crystal; symmetry; system; method; remark; result; lab value
tetragonal La2RuAlO6; P4/mmm; -; DFT-LDA; -; "density of states at the Fermi level 0.421 states/eV per atom; largest spin moment on one atom 0.000 μB"; -
tetragonal SrZrO3; P4mm; under an applied pressure of 5 GPa; rigid-ion Morse (force field); doubtful; volume 14.0 Å³ per atom; SrZrO3 (Pnma) at ambient pressure: volume = 13.79 Å³/atom (diffraction)
face-centered cubic Ni; -; uniaxial strain ∥ [001]: +1.6%, transverse dimensions constant; DFT (PBE); -; "density of states within about 0.2 eV of the Fermi level 1.575 states/eV per atom; mean Fermi velocity 2.971 10⁵ m/s; spin polarisation near the Fermi level -78.52 %; largest spin moment on one atom 0.644 μB"; unstrained Ni (Fm-3m): ordered moment = 0.6 μB (for Ni, reduced to saturation at 0 K)
monoclinic MgMnOS; Cm; +1.2% [100] uniaxial strain; DFT (PBE); -; "lattice constant a 6.143 Å; lattice constant b 3.241 Å; lattice constant c 6.211 Å; density 3.756 g/cm³; mean distance to the nearest neighbour 2.228 Å; shortest distance from Mn to its first shell of neighbours 2.288 Å"; -
CuAu-I GaAlAs2; -; +2% (001) biaxial strain; DFT (PBE); doubtful; static dielectric constant 15.2; -
rhombohedral Li2VNbO6; R3; at the lattice parameters of Li2TaNbO6; DFT (PBEsol); -; theoretical band gap 2.53 eV; -
hexagonal TiGe; P63/mmc; atoms initially in the NiAs-type arrangement; DFT (PBEsol); -; "density 5.759 g/cm³; mean distance to the nearest neighbour 2.597 Å; lattice constant a 3.535 Å; lattice constant c 6.422 Å; shortest distance from Ti to another atom 2.597 Å"; TiGe (orthorhombic, Pmm2): density = 5.86 g/cm³
hexagonal GdHgAl; P63/mmc; -; DFT (PBE); doubtful; "density of states within about 0.2 eV of the Fermi level 0.622 states/eV per atom; spin polarisation near the Fermi level -18.74 %"; -